At the HSE06 hybrid DFT level, monoclinic LiAlSi4O10 in P2/c shows a high-frequency dielectric constant ε∞ of 2.23, a n of 1.49, a Δn of 0.012, a reflectance in the transparent region below the gap of 0.039 and an electronic polarizability αe of 14.8 Å³ per formula unit. Experiment gives it a refractive index of 1.51 (petalite, at 589 nm, single value). Experiment gives LiAlSi4O10 (petalite) a size of the birefringence of 0.014 (at 589 nm).
According to r2SCAN meta-GGA, orthorhombic BaMg2O3 in Immm has a high-frequency dielectric constant ε∞ of 3.54, an ionic dielectric constant of 11.7, a n of 1.88, a Δn of 0.031, a reflectance in the transparent region below the gap of 0.094 and an electronic polarizability αe of 8.69 Å³ per formula unit.
According to HSE06 hybrid DFT, orthorhombic Ca2Si in Pnma has a high-frequency dielectric constant ε∞ of 12.2, a n of 3.49, a Δn of 0.179, a reflectance in the transparent region below the gap of 0.307 and an electronic polarizability αe of 15.5 Å³ per formula unit. As measured, Ca2Si (Pnma) has a refractive index of 3.53 (film, transmission and reflection spectra).
According to r2SCAN meta-GGA, trigonal AgScSe2 in P-3m1 has a high-frequency dielectric constant ε∞ of 10.2, an ionic dielectric constant of 13.2, a n of 3.20, a Δn of 0.048, a reflectance in the transparent region below the gap of 0.274 and an electronic polarizability αe of 15.7 Å³ per formula unit.
At the HSE06 hybrid DFT level, orthorhombic CuAl2Si2O7F2 in Pnma shows a high-frequency dielectric constant ε∞ of 2.66, a n of 1.63, a Δn of 0.060, a reflectance in the transparent region below the gap of 0.058 and an electronic polarizability αe of 12.6 Å³ per formula unit.
At the HSE06 hybrid DFT level, monoclinic BaSF in C2/m shows a high-frequency dielectric constant ε∞ of 3.46, a n of 1.86, a Δn of 0.115, a reflectance in the transparent region below the gap of 0.090 and an electronic polarizability αe of 7.36 Å³ per formula unit.
According to r2SCAN meta-GGA, monoclinic SnNbO4 in Cm has a high-frequency dielectric constant ε∞ of 5.77, an ionic dielectric constant of 39.3, a n of 2.40, a Δn of 0.060, a reflectance in the transparent region below the gap of 0.170 and an electronic polarizability αe of 11.6 Å³ per formula unit.
At the r2SCAN and PBEsol+U level, Lu5Ru2O12 in C2/m shows a high-frequency dielectric constant ε∞ of 6.21, an ionic dielectric constant of 12.1, a n of 2.49, a Δn of 0.373, a reflectance in the transparent region below the gap of 0.183 and an electronic polarizability αe of 35.5 Å³ per formula unit.
According to HSE06 hybrid DFT, melilite-type Sm2Be2GeO7 has a high-frequency dielectric constant ε∞ of 3.46, a n of 1.86, a Δn of 0.041, a reflectance in the transparent region below the gap of 0.090 and an electronic polarizability αe of 14.7 Å³ per formula unit.
According to HSE06 hybrid DFT, orthorhombic Cu2SiS3 in Cmc21 has a high-frequency dielectric constant ε∞ of 6.65, a n of 2.58, a Δn of 0.096, a reflectance in the transparent region below the gap of 0.195 and an electronic polarizability αe of 16.3 Å³ per formula unit.
At the r2SCAN+U and PBEsol+U level, colquiriite-type LiCaNiF6 shows a high-frequency dielectric constant ε∞ of 2.61, an ionic dielectric constant of 4.72, a n of 1.62, a Δn of 0.024, a reflectance in the transparent region below the gap of 0.055 and an electronic polarizability αe of 9.06 Å³ per formula unit.
At the HSE06 hybrid DFT level, Sc2Te5O13 in P-1 shows a high-frequency dielectric constant ε∞ of 4.37, a n of 2.09, a Δn of 0.094, a reflectance in the transparent region below the gap of 0.124 and an electronic polarizability αe of 35.3 Å³ per formula unit.
At the HSE06 hybrid DFT level, monoclinic C5H11MnNO6 in Cc shows a high-frequency dielectric constant ε∞ of 2.34, a n of 1.53, a Δn of 0.048, a reflectance in the transparent region below the gap of 0.044 and an electronic polarizability αe of 16.3 Å³ per formula unit.
According to HSE06 hybrid DFT, LaZn3P3 in P63/m has a high-frequency dielectric constant ε∞ of 9.80, a n of 3.13, a Δn of 0.196, a reflectance in the transparent region below the gap of 0.266 and an electronic polarizability αe of 28.0 Å³ per formula unit.
At the r2SCAN meta-GGA level, wolframite-type ScTaO4 in P2/c shows a high-frequency dielectric constant ε∞ of 4.66, an ionic dielectric constant of 17.6, a n of 2.16, a Δn of 0.099, a reflectance in the transparent region below the gap of 0.135 and an electronic polarizability αe of 9.17 Å³ per formula unit.
According to r2SCAN meta-GGA, Hf(CN2)2 in Pbcn has a high-frequency dielectric constant ε∞ of 4.11, an ionic dielectric constant of 7.57, a n of 2.03, a Δn of 0.590, a reflectance in the transparent region below the gap of 0.115 and an electronic polarizability αe of 13.7 Å³ per formula unit.
At the HSE06 hybrid DFT level, orthorhombic AlAsS4 in I222 shows a high-frequency dielectric constant ε∞ of 4.11, a n of 2.03, a Δn of 0.351, a reflectance in the transparent region below the gap of 0.115 and an electronic polarizability αe of 18.7 Å³ per formula unit.
According to r2SCAN meta-GGA, cubic InAl3P4 in P-43m has a high-frequency dielectric constant ε∞ of 7.85, an ionic dielectric constant of 2.36, a n of 2.80, a Δn of 0.000, a reflectance in the transparent region below the gap of 0.225 and an electronic polarizability αe of 28.8 Å³ per formula unit.
According to r2SCAN meta-GGA, orthorhombic niobium pentoxide (Nb2O5) in P212121 has a high-frequency dielectric constant ε∞ of 4.55, an ionic dielectric constant of 20.7, a n of 2.13, a Δn of 0.131, a reflectance in the transparent region below the gap of 0.131 and an electronic polarizability αe of 13.2 Å³ per formula unit. When Nb2O5 (B, C2/c) is measured, the refractive index is 2.64 (at 632.8 nm).
According to r2SCAN meta-GGA, half-Heusler TbPtSb has a high-frequency dielectric constant ε∞ of 17.9, an ionic dielectric constant of 1.41, a n of 4.23, a Δn of 0.000, a reflectance in the transparent region below the gap of 0.381 and an electronic polarizability αe of 14.5 Å³ per formula unit.
At the HSE06 hybrid DFT level, orthorhombic Ag2SiTe2Se in Cmc21 shows a high-frequency dielectric constant ε∞ of 8.48, a n of 2.91, a Δn of 0.186, a reflectance in the transparent region below the gap of 0.239 and an electronic polarizability αe of 28.5 Å³ per formula unit.
According to HSE06 hybrid DFT, trigonal Ca3Te2S in P-3m1 has a high-frequency dielectric constant ε∞ of 5.46, a n of 2.34, a Δn of 0.021, a reflectance in the transparent region below the gap of 0.160 and an electronic polarizability αe of 24.6 Å³ per formula unit.
According to HSE06 hybrid DFT, tetragonal Ba2Ca2Bi2Se in I4/mmm has a high-frequency dielectric constant ε∞ of 9.53, a n of 3.09, a Δn of 0.166, a reflectance in the transparent region below the gap of 0.261 and an electronic polarizability αe of 46.6 Å³ per formula unit.
At the HSE06 hybrid DFT level, monoclinic Ba2Mg2MnF10 in C2/m shows a high-frequency dielectric constant ε∞ of 2.23, a n of 1.49, a Δn of 0.010, a reflectance in the transparent region below the gap of 0.039 and an electronic polarizability αe of 14.3 Å³ per formula unit.